DFT results

## BiRuO3 (space group R3c, rhombohedral), under uniaxial strain of +1.5% in the [0001] direction, other dimensions fixed
PBE results
electronic density of states near the Fermi level (within about 0.2 eV): 0.727 states/eV per atom
E_strain: 0.758 meV per atom
uniaxial stress (+ tensile, − compressive): 1.657 GPa

## CoNiB (space group Fmmm), at 8 GPa
MACE-MPA-0 (machine-learned potential) results
mean atomic volume: 8 A^3/atom

## Sc2InN3 (space group I4/mmm, tetragonal)
PBEsol results
mean atomic volume: 12 A^3/atom

## ordered Ga0.75Al0.25N (space group Amm2, orthorhombic), +2% strain applied along the [010] axis
PBEsol results
lattice parameter a: 3.166 Å
cell parameter along the b axis: 6.445 Å
unit-cell edge length c: 8.817 Å
density: 5.393 g/cm3
average nearest-neighbour interatomic distance: 1.926 Å
shortest Al–neighbor distance in the first coordination shell: 1.908 Å

## Ni3Cu4 (space group I4/mmm)
MACE-MPA-0 (machine-learned potential) results
lowest zone-center optical phonon frequency (negative if imaginary): 78.00 1/cm

## cubic BaTiO3 (space group Pm-3m, cubic), under biaxial strain of +1.6% in the (001) plane
revPBE results
mean atomic volume: 14 A^3/atom
expt.: unstrained BaTiO3 (Pm-3m): volume 13.14 Å³/atom (298 K, diffraction)

## ordered In0.5Al0.5N (space group P3m1, trigonal), under biaxial strain of +1.5% in the (0001) plane
HSE06@PBE results
calculated Eg^dir: 2.182 eV
expt.: In0.5Al0.5N (alloy, wurtzite, P63mc): optical gap 2.56 eV (film, sputtered on sapphire, degenerate n-type 10^20-10^21 cm-3, Burstein-Moss shifted)

## Na3V6N11 (space group P4bm, tetragonal), -3% strain applied along the [100] axis
r2SCAN results
hole eff. mass (directional harmonic avg.): 1.691 m0
E_strain: 2.927 meV per atom
uniaxial stress (+ tensile, − compressive): -2.189 GPa

## WSe2, isolated sheet, biaxial in-plane strain ε = +0.5%
GFN1-xTB (tight binding) results
hole eff. mass (directional harmonic avg.): 0.802 m0
E_strain: 0.598 meV per atom
average in-plane stress σ2D (+ tensile, − compressive): 0.602 N/m

## BaMg2Bi2 (space group P-3m1)
WC results
remark: doubtful: it includes the strain energy of another functional's geometry
ΔEf: -0.7 eV per atom

## Nb3W3Co6Pt (space group Cm)
PBEsol results
density: 13.28 g/cm3
average nearest-neighbour interatomic distance: 2.467 Å
lattice parameter a: 8.378 Å
cell parameter along the b axis: 4.798 Å
unit-cell edge length c: 9.034 Å
conventional unit-cell parameter β: 108.3 °

## NbWO4 (space group Cmmm), +1% biaxial strain in the (001) plane
LAK results
electronic density of states near the Fermi level (within about 0.2 eV): 0.486 states/eV per atom

## Ni4AgZn5 (space group P4/mmm, tetragonal), -1.5% strain applied along the [110] axis
PBE results
mean ε_trans: 0.595 %

## ordered Sn0.5Si0.5O2 (space group P21, monoclinic), with the lattice vectors of GeSiO4
PBE results
electron effective mass m*: 0.52 m0

## Ni8CO (space group P4/mmm), no spin
r2SCAN results
mean atomic volume: 10 A^3/atom

## W3GeSi5 (space group Fmm2, orthorhombic)
PBE results
lattice parameter a: 4.597 Å
cell parameter along the b axis: 13.79 Å
unit-cell edge length c: 7.934 Å
density: 10.10 g/cm3
average nearest-neighbour interatomic distance: 2.611 Å